Computed values

WC run on TiCu2Al (F-43m) finished: calculated E_gap = 0.00 eV
vdW-DF3-opt2 run on NaMg2InSe4 (I-42m) finished: formation energy = -1.02 eV/atom
optB88-vdW run on Ag2AuTlTiS4 (P-42m) finished: volume per atom = 26.1 Å³/atom
r²SCAN+D3(BJ) run on Al2Te3 (Cc) finished: softest optical mode frequency at q = 0 (negative if unstable) = 46.15 cm^-1, average high-frequency dielectric constant = 7.266, directionally averaged long-wavelength refractive index = 2.696
PBEsol run on Y2ZnIn (Fm-3m), +1% biaxial strain in the (110) plane finished: volume per atom = 24.2 Å³/atom
HSE06+D3 run on SiCl3 (R-3), pressure: 4 GPa finished: lattice constant a = 5.820 Å, lattice constant c = 19.37 Å, mass density = 2.357 g/cm^3, mean distance to the closest neighbouring atom = 2.013 Å, minimum first-shell coordination distance d_min of Si = 2.013 Å, maximum distance from Si to its first-shell neighbors = 2.013 Å
MACE-MPA-0 (machine-learned potential) run on YAg2GaS4 (I-4) finished: formation energy = -0.84 eV/atom
r2SCAN run on orthorhombic Cu2GeSe3 (Imm2) (remark: without LO-TO splitting) finished: highest-frequency Γ mode without LO–TO splitting = 270 cm^-1
PET-OMat-S (machine-learned potential) run on CoPt (Pmma) (remark: not the ground state) finished: formation energy = -0.09 eV/atom [expt.: CoPt (P4/mmm): formation enthalpy = -25 kJ/mol, or -0.13 eV/atom (thermochemical compilation)]
r²SCAN+D3(BJ) run on HgAlSI (P3m1) (remark: without LO-TO splitting) finished: highest-frequency Γ mode without LO–TO splitting = 451 cm^-1
PET-OMAD-S (machine-learned potential) run on CdAs2 (I4_122), pressure: 1.5 GPa finished: elastic stiffness coefficient c44 = 31.04 GPa, ν (Hill average) = 0.329
HSE06 run on Sc4As3Se (Pm-3m) (remark: without LO-TO splitting) finished: highest-frequency Γ mode without LO–TO splitting = 253 cm^-1
r2SCAN run on Li2SnN2 (P-3m1) finished: calculated E_gap = 2.60 eV
HSE06 run on AgSn3 (P4/mmm) (remark: without LO-TO splitting) finished: highest-frequency Γ mode without LO–TO splitting = 99 cm^-1
LDA run on kesterite Cu2ZnGeS4 (I-4) finished: formation energy = -0.61 eV/atom
WC run on CuInTe2 (I-42d), -3% uniaxial strain along [100] finished: calculated E_gap = 0.00 eV [expt.: unstrained CuInTe2 (I-42d): band gap = 0.95 eV]